Calculated properties

DFT-r2SCAN run on CdZn2S2Se in Imm2 finished: E_form = -0.88 eV per atom
DFT-HSE06 run on C2N3Ru2W3 in P-6m2, #187 (remark: doubtful) finished: E_form = 0.24 eV per atom
r²SCAN+D3(BJ) run on HfS2Se4Zr2 in P3m1, #156 finished: E_form = -1.67 eV per atom
DFT (LDA) run on Zr3S4Te2 in P3m1 finished: E_form = -1.41 eV per atom
r²SCAN+SOC run on N6Ti4VZr in P3m1, #156 (remark: doubtful: it includes the strain energy of another functional's geometry) finished: E_form = -1.78 eV per atom
SevenNet-l3i5 (machine-learned potential) run on TiZnAl2 in I4/mmm finished: E_form = -0.31 eV per atom; vs lab value: TiZnAl2 (alloy, Pm-3m): formation enthalpy = -140 kJ/mol (300 K, direct drop calorimetry)
DFT-r2SCAN run on O4SiZn2 in Pbam, #55 finished: E_form = -2.09 eV per atom; vs lab value: O4SiZn2 (R-3): formation enthalpy = -1636.7 kJ/mol, or -2.4233 eV/atom (298 K)
DFT-PBEsol run on Be2Hg2S5Zn in I-4m2, #119 finished: E_form = -0.62 eV per atom